D1a Ni4W by TM (remark: doubtful: it includes the strain energy of another functional's geometry) -> formation energy from the elements -0.09 eV/atom
MgNb2O6 (Pbcn) by AM05 (remark: doubtful: it includes the strain energy of another functional's geometry) -> formation energy from the elements -2.70 eV/atom [expt.: formation enthalpy = -2576 kJ/mol (powder, DSC heat of reaction of MgO with Nb2O5)]
ScWN3 (Pm) by rev-vdW-DF2 -> formation energy from the elements -1.22 eV/atom
W4NiGaC2 (P-6m2), on the lattice of V4NiGaC2 by MS1 -> DOS within ~0.2 eV of E_F 0.735 states/eV per atom